Q: What does r2SCAN give for CuZr4 in I4/mmm, #139?
A: The volume is 20.8 Å³/atom.

Task: estimate the r2SCAN result for LaPb2PdSi in I4mm, #107.
Answer: volume 24.7 Å³/atom

Q: What does HSEsol give for L21 Co2FeSi (uniaxially strained by -3.6% along [001])?
A: The volume is 10.6 Å³/atom.

Q: What does PBEsol give for Co2Y3Zn in P4/mmm, #123?
A: The volume is 19.2 Å³/atom.

Task: estimate the SOGGA result for CaIr2Zr in P4/mmm, #123 (-3% (001) biaxial strain).
Answer: volume 17.7 Å³/atom

Q: What does HSE06 give for TaIr in I41/amd?
A: The volume is 15.8 Å³/atom.
When TaIr (Pmma) is measured, the volume is 15.47 Å³/atom (diffraction).

Task: estimate the PET-MAD-S 1.6 (machine-learned potential) result for MgAg2Al2 in C2/m (+3.6% biaxial strain in the (001) plane).
Answer: volume 18.1 Å³/atom

Q: What does SCAN+rVV10 give for Bi2O6Sr in P-31m, #162 (+3% (10-10) biaxial strain)?
A: The volume is 16.5 Å³/atom.
Experimentally, unstrained Bi2O6Sr (P-31m) has a volume of 15.77 Å³/atom (diffraction).

Task: estimate the SevenNet-l3i5 (machine-learned potential) result for ordered In0.2Ga0.8Bi in I-4m2, #119.
Answer: volume 34.8 Å³/atom

Q: What does r2SCAN give for IrRh3 in Cmmm, #65?
A: The volume is 13.8 Å³/atom.

Q: What does PET-OMat-S (machine-learned potential) give for GeRu5 in P-3m1, #164?
A: The volume is 14.1 Å³/atom.

Q: What does PBEsol give for ordered Hf0.5Zr0.5Ta2 in F-43m, #216?
A: The volume is 19.5 Å³/atom.

Q: What does PBEsol give for N3NbTa2 in Amm2, #38?
A: The volume is 10.6 Å³/atom.

Q: What does HSE06 give for ordered Zr0.5Ti0.5Si in Pmc21, #26?
A: The volume is 16.1 Å³/atom.

Task: estimate the r2SCAN result for LaPb2 in I41/amd, #141.
Answer: volume 33.8 Å³/atom

Task: estimate the r2SCAN result for O2Si in P21/c, #14 (-0.75% (100) biaxial strain).
Answer: volume 14.3 Å³/atom
Experiment gives unstrained O2Si (P3221) a volume of 12.55 Å³/atom (diffraction).

Task: estimate the HSE06+D3(BJ) result for Au4Se4BrCl3 in P1.
Answer: volume 25.8 Å³/atom

Q: What does LDA give for C5NbSi4 in Imm2, #44?
A: The volume is 10.8 Å³/atom.

Q: What does HISS give for Cd5HgS4Se2 in P-3m1?
A: The volume is 21.0 Å³/atom.

Task: estimate the OFR2 result for Cr3FeMo2 in R-3m, #166 (uniaxially strained by +1.5% along [11-20]).
Answer: volume 12.4 Å³/atom

Q: What does r2SCAN give for CoF6Sr in R-3m, #166 (uniaxially strained by +2.25% along [1-100])?
A: The volume is 12.7 Å³/atom.

Q: What does MACE-MPA-0+D3(BJ) (machine-learned potential) give for Rb2SICl3Br2 in Fmm2?
A: The volume is 31.3 Å³/atom.

Task: estimate the PBEsol result for zincblende CdTe in F-43m, #216.
Answer: volume 34.2 Å³/atom
Measurements on CdTe (F-43m) find a volume of 34.01 Å³/atom (diffraction).

Task: estimate the PET-MAD-S 1.6+D3(BJ) (machine-learned potential) result for BeTe2Zn in Pmn21, #31.
Answer: volume 25.0 Å³/atom

Task: estimate the HSE06 result for SnV3 in P4/mmm, #123.
Answer: volume 14.9 Å³/atom
Experimentally, SnV3 (Pm-3n) has a volume of 15.44 Å³/atom (diffraction).

Q: What does MEAM (force field) give for L12 TiAl3 in Pm-3m (+0.5% uniaxial strain along [110])?
A: The volume is 16.4 Å³/atom.

Task: estimate the optB88-vdW result for C2Mn2Sr in I4/mmm, #139 (remark: doubtful: it relaxed to a cell whose proportions differ from the given one's by over 8%).
Answer: volume 13.5 Å³/atom

Task: estimate the PET-MAD-S 1.6 (machine-learned potential) result for ordered Sc0.75Al0.25N in C2/m, #12 (+0.75% (001) biaxial strain).
Answer: volume 10.7 Å³/atom

Q: What does PET-MAD-S 1.6 (machine-learned potential) give for Sb4SSe5 in C2/m?
A: The volume is 28.8 Å³/atom.

Q: What does PET-OMAD-S+D3(BJ) (machine-learned potential) give for ordered In0.125Ga0.875Se0.75S0.25 in P3m1, #156 (under 2 GPa)?
A: The volume is 21.7 Å³/atom.

Task: estimate the HSE06 result for ordered GeS0.5Te0.5 in Cm, #8 (+0.5% (001) biaxial strain).
Answer: volume 24.7 Å³/atom

Task: estimate the r2SCAN result for HfMo in Cmme, #67.
Answer: volume 18.5 Å³/atom